DFT results

compound; space group; experiment; method; mean atomic volume [Å³/atom]
RhSnS; P21/c; -; r2SCAN; 19
Mn2Zr; P63/mmc; -; r2SCAN; 17
lithium orthotantalate; P2/c; Li3TaO4 (C2/c): volume 9.39 Å³/atom (diffraction); r2SCAN; 9
V2MgO5; Cmcm; -; r2SCAN+U+rVV10; 13